Ba2Y9P8 in R-3m / r2SCAN+rVV10 / average volume per atom: 26.8 Å3/atom
In2SnTa2O6 in C2/m, no. 12 / DFT-HSE06 / average volume per atom: 16.6 Å3/atom
Sb2TeSe2 in Pnma, no. 62 / r2SCAN+D4 / average volume per atom: 31.0 Å3/atom [measured: Sb2TeSe2 (R3m): volume = 28.79 Å³/atom (diffraction)]
(ClF2)(PF6) in Pcca / r2SCAN+rVV10 / average volume per atom: 12.5 Å3/atom
La2GeS in I4_1/amd, no. 141 / DFT-r2SCAN / average volume per atom: 28.4 Å3/atom
indium bismuthide in Fm-3m, no. 225 / DFT-r2SCAN / average volume per atom: 30.7 Å3/atom [measured: InBi (P4/nmm): volume = 29.88 Å³/atom (diffraction)]
zinc antimonate in P-31m, no. 162 / DFT-r2SCAN / average volume per atom: 11.6 Å3/atom [measured: ZnSb2O6 (P42/mnm): volume = 11.19 Å³/atom (diffraction)]
sodium tin trichloride in R3c, no. 161 / DFT-r2SCAN / average volume per atom: 30.2 Å3/atom
Y2ThRu6 in C2/c, no. 15 / DFT-r2SCAN / average volume per atom: 18.0 Å3/atom
Li2Cu4TaVS8 in P-42m, no. 111 / DFT-HSE06 / average volume per atom: 22.9 Å3/atom
CaZnSi7P2 in P21/m / DFT-HSE06 / average volume per atom: 20.1 Å3/atom
gold oxychloride in R-3, no. 148 / DFT-r2SCAN / average volume per atom: 19.4 Å3/atom [measured: volume = 18.98 Å³/atom (diffraction)]
GaSe3 in P-1, no. 2 / DFT-HSE06 / average volume per atom: 31.5 Å3/atom
La3TiO6 in Cmc2_1, no. 36 / r2SCAN+U / average volume per atom: 16.1 Å3/atom
BBi in P63mc / r2SCAN+rVV10 / average volume per atom: 20.4 Å3/atom
Co2MnGa2O8 in C2/m / r2SCAN+U / average volume per atom: 10.2 Å3/atom
Cu3In7 in Im-3m, no. 229 / DFT-r2SCAN / average volume per atom: 20.9 Å3/atom
lead telluride in P6_3/mmc, no. 194 / DFT-r2SCAN / average volume per atom: 35.1 Å3/atom [measured: PbTe (Fm-3m): volume = 33.90 Å³/atom (diffraction)]
ReO3F in P2/c / r2SCAN+rVV10 / average volume per atom: 13.5 Å3/atom
AlBPN in R3m, no. 160 / r2SCAN+rVV10 / average volume per atom: 11.4 Å3/atom
Li2Cu9NiGa4S16 in Pm / DFT-r2SCAN / average volume per atom: 18.2 Å3/atom
Ag2BeGeTe4 in I-4, no. 82 / HSE06+D3 / average volume per atom: 27.1 Å3/atom
LiMgSi3As5 in Pna21 / DFT-r2SCAN / average volume per atom: 22.4 Å3/atom
Hf4TiSnC4 in P6_3mc, no. 186 / DFT-r2SCAN / average volume per atom: 14.0 Å3/atom
bismuth titanate in I-43d, no. 220 / DFT-PBEsol / average volume per atom: 16.2 Å3/atom [measured: Bi4Ti3O12 (Fmmm): volume = 12.97 Å³/atom (diffraction)]
NaCu3S3 in P6_3/mmc, no. 194 / r2SCAN+rVV10 / average volume per atom: 17.0 Å3/atom
gallium(III) telluride in I-42d, no. 122 / r2SCAN+rVV10 / average volume per atom: 30.9 Å3/atom
LiCa2Pd6 in Fm-3m, no. 225 / DFT-r2SCAN / average volume per atom: 17.0 Å3/atom
Pr2Co2Al in C2/c, no. 15 / DFT-r2SCAN / average volume per atom: 20.7 Å3/atom [measured: volume = 20.27 Å³/atom (diffraction)]
LiGaTi2O6 in P-31m, no. 162 / DFT-r2SCAN / average volume per atom: 9.6 Å3/atom
Cs2Sr2BiAsO6 in P2_1, no. 4 / DFT-r2SCAN / average volume per atom: 23.3 Å3/atom
Sc3Zn3O in Fd-3m, no. 227 / DFT-r2SCAN / average volume per atom: 15.3 Å3/atom